DFT results

compound; space group; case; expt.; theory; remark; result
Sb2Te3; P-3m1; under uniaxial strain of +2% in the [1-100] direction; -; HSE06+D3; -; "calculated smallest direct gap 0.539 eV; energy difference ΔE with respect to the unstrained lattice 2.279 meV/atom; uniaxial normal stress (compression negative) 1.120 GPa"
SbAlPAs; Cm; -; -; MACE-MPA-0 (machine-learned potential); without LO-TO splitting; highest Γ-point phonon frequency 377 cm^-1
Ba3Zn2Sn4; C2/m; -; -; PBEsol; -; Debye temperature from elastic wave velocities 226.6 K
ordered Hf0.75Ti0.25Se2; R-3m; -; -; rev-vdW-DF2; -; "c33 36.42 GPa; c44 3.70 GPa; Poisson's ratio (Voigt–Reuss–Hill average) 0.290"
PbCr2O5; P2_1/m; -; -; r2SCAN; "not the ground state; doubtful"; reciprocal of the direction-averaged inverse hole effective mass 1.556 m0
ordered CuI0.75Cl0.25; P-43m; -1% biaxial strain parallel to (001); -; PET-OMAD-S+D3(BJ) (machine-learned potential); -; volume per atom 23.3 A^3/atom
TaMoN2; P-6m2; -; -; r2SCAN; -; bulk modulus 358 GPa
fcc Ar; Fm-3m; -; -; HSE06+D3; -; volume per atom 42.5 A^3/atom
Zr6FeGaSn; P-6; -1% biaxial strain parallel to (0001); -; r2SCAN; -; volume per atom 20.4 A^3/atom
pyrite-type PtP2; Pa-3; -; -; HSE06; -; calculated smallest direct gap 2.099 eV
HfZr3Se6Te2; P3m1; under 3 GPa pressure; -; HSE06+D3(BJ); -; average DOS within approximately ±0.4 eV of the Fermi level 0.134 states/eV per atom
W2RhAl3; R-3m; -; -; LDA; doubtful: it includes the strain energy of another functional's geometry; formation energy per atom -0.34 eV/atom
Pt2In; P63/mmc; -2% biaxial strain in the (0001) plane; -; TPSS; -; average DOS within approximately ±0.2 eV of the Fermi level 0.259 states/eV per atom
MoCl6; P-31m; at 0.5 GPa; -; HSE06+D3; -; "unit-cell edge length a 6.089 Å; unit cell dimension c 5.586 Å; crystallographic density Dx 2.857 g/cc; average distance from each atom to its closest neighbor 2.274 Å; shortest Cl–neighbor distance in the first coordination shell 2.274 Å; maximum first-shell Cl–neighbour separation r_max 2.274 Å"
VW3S2Se6; P-6m2; -; -; PBEsol+DMFT; -; "largest long-lived d-shell local moment in the paramagnetic state 0.564 Bohr magnetons; max. instantaneous d moment 1.870 Bohr magnetons; mass enhancement m*/m 1.540"
Co2Pd2Ni3; Cm; +4.5% shear strain between [010] and [100]; -; PBEsol+DMFT; doubtful: differences from other cells or methods may come from unequal k-meshes, smearings or other settings; mass enhancement m*/m 4.076
BN; P-6m2; under uniaxial strain of +1% in the [1-100] direction; "unstrained BN (phase not stated): density 2.27 g/cm³ (theoretical density); unstrained BN (α, hexagonal, P-6m2): a = 2.504, c = 6.661 Å"; r2SCAN+rVV10; -; "unit-cell edge length a 2.519 Å; unit cell dimension c 6.452 Å; crystallographic density Dx 2.338 g/cc; average distance from each atom to its closest neighbor 1.448 Å; shortest N–neighbor distance in the first coordination shell 1.448 Å; maximum first-shell N–neighbour separation r_max 1.456 Å"
UCu2Si2; P4/nmm; -; UCu2Si2 (I4/mmm): saturation moment per atom 0.31 μB (single crystal, 4.2 K, magnetisation); PBEsol+SOC; -; net spin moment 0.36 Bohr magnetons per atom
ScTiIr2; P4/mmm; -; -; r2SCAN; -; volume per atom 15.9 A^3/atom
NdOI; P4/nmm; -; a = 4.051, c = 9.172 Å; rVV10; -; "crystallographic density Dx 6.247 g/cc; average distance from each atom to its closest neighbor 2.720 Å; unit-cell edge length a 4.103 Å; unit cell dimension c 9.070 Å; avg. NN distance at the I site (17 neighbors) 3.868 Å"
CaCu2Te2; P-3m1; -; -; SevenNet-0 (machine-learned potential); -; lowest optical phonon frequency at Γ (imaginary shown as negative) 22.94 cm^-1
Y2W; I4/mmm; -; -; PBEsol; -; "average DOS within approximately ±0.2 eV of the Fermi level 1.447 states/eV per atom; mean carrier speed at the Fermi energy 3.391 10⁵ m/s"
TbPt4Au; F-43m; -; -; PBEsol; -; "average DOS within approximately ±0.2 eV of the Fermi level 2.569 states/eV per atom; degree of spin polarisation around EF -80.51 %; largest local spin magnetic moment μ_spin 5.867 Bohr magnetons"
NiAgPd2In2; P3m1; -1% biaxial strain in the (11-20) plane; -; optB86b-vdW; -; average DOS within approximately ±0.2 eV of the Fermi level 0.439 states/eV per atom